First-principles data

At the HSE06 level, ScTi3Sn7SbO16 in P2/m shows a calculated band gap Eg of 1.9 eV.
According to r2SCAN, Ba6Os2ON6 in R-3 has a ΔHf of -1.0 eV atom⁻¹.
At the LDA level, LiNiN in Pmc21, #26 (compare: mixture) shows a calculated LDA band gap of 0.00 eV.
At the a fit to the RPA's screening (on r2SCAN's bands) level, Li3Ca2PN4 in P21/m, #11 shows a range-separation parameter of 1.36 Å⁻¹.
According to r2SCAN, CsAlO2 (cesium aluminate) in Fd-3m, #227 has a magnetic moment per atom of 0.0 μ_B/atom.
According to r2SCAN, NaSn2I3Br2(131) in Cmcm, #63 (remark: perhaps lowered by a distortion) has a surface energy γ of 0.1 J m⁻².
At the the study of doping limits (r2SCAN+rVV10, against HSE06's band edges) level, B1 calcium telluride shows an EF − EV at the p-type doping limit of -0.63 eV, an n-type doping limit below the conduction band minimum of -1.17 eV and a higher of the two doping limits, each measured into the gap from its band edge of -0.63 eV.
At the r2SCAN level, Zn3Ge5Re4O6N10 in R3m, #160 shows a crystallographic density Dx of 8.74 g/cm^3, a formation energy with respect to competing phases of -11 meV atom⁻¹ and a cohesive energy per atom of 4.99 eV atom⁻¹.
At the vdW-DF-cx level, TiNb2S6 in P-3m1 shows a ΔHf of -1.2 eV atom⁻¹.
According to r2SCAN+rVV10, BiRh3Te2(021) in Cmcm, #63 has a work function φ of 4.5 eV.
According to r2SCAN, Sr4SnSe2S3 in Imm2, #44 has an elastic shear modulus of 28 GPa and a Young's modulus of elasticity of 71 GPa.
According to r2SCAN, HfNb5S8 in Pm, #6 has an elastic shear modulus of 56 GPa and a Young's modulus of elasticity of 138 GPa.
At the HSE06 level, SrCaW2O8 in I-4, #82 shows a calculated minimum vertical gap between the valence and conduction bands of 5.87 eV.
At the r2SCAN+rVV10 level, SrSn4S5 in I4/m, #87 shows an atomic volume of 25 Å^3/atom.
At the r2SCANh level, a neutral O vacancy in GaAl(BO3)2 in R-3 shows a vacancy-induced change in total magnetic moment of 0.00 μ_B.
At the r2SCAN level, the (011) surface of TiTa3Si2 in F222 shows a surface energy γ of 2.5 J m⁻².
According to r2SCAN, Rb2SnO2 in P212121, #19 has an atomic volume of 24 Å^3/atom. In experiments on it, the volume is 24.10 Å³/atom (diffraction).
At the r2SCAN level, Bi24V2O41 in P222, #16 shows an ionisation energy of a hydrogen-like donor of 8.5 meV, a hydrogenic donor radius of 16.9 Å and a total (electronic + ionic) dielectric constant ε0 for screening of a point charge of 47.8.
At the r2SCAN+rVV10 level, In2Ge2S5 in P-3m1, #164 shows an elastic shear modulus of 18 GPa and a Young's modulus of elasticity of 48 GPa.
According to r2SCAN, NaNbB2O6 in Cmc21, #36 has an atomic volume of 17 Å^3/atom.
According to the study of doping limits (r2SCAN, against HSE06's band edges), SnGe2Si in I-42d has an EF − EV at the p-type doping limit of -1.40 eV and an n-type doping limit below the conduction band minimum of -0.33 eV.
According to r2SCAN, La3B3N in C2/m, #12 (remark: the magnetic order is undecided) has a magnetic moment per atom of 0.1 μ_B/atom.
At the r2SCAN level, Ba4Ni3O10 in Cmce, #64 shows a B0 of 108 GPa.
At the HSE06 level, Cs2LiMgAsTe in P21/m, #11 shows a calculated minimum vertical gap between the valence and conduction bands of 2.24 eV and a calculated band gap including spin-orbit coupling of 2.04 eV.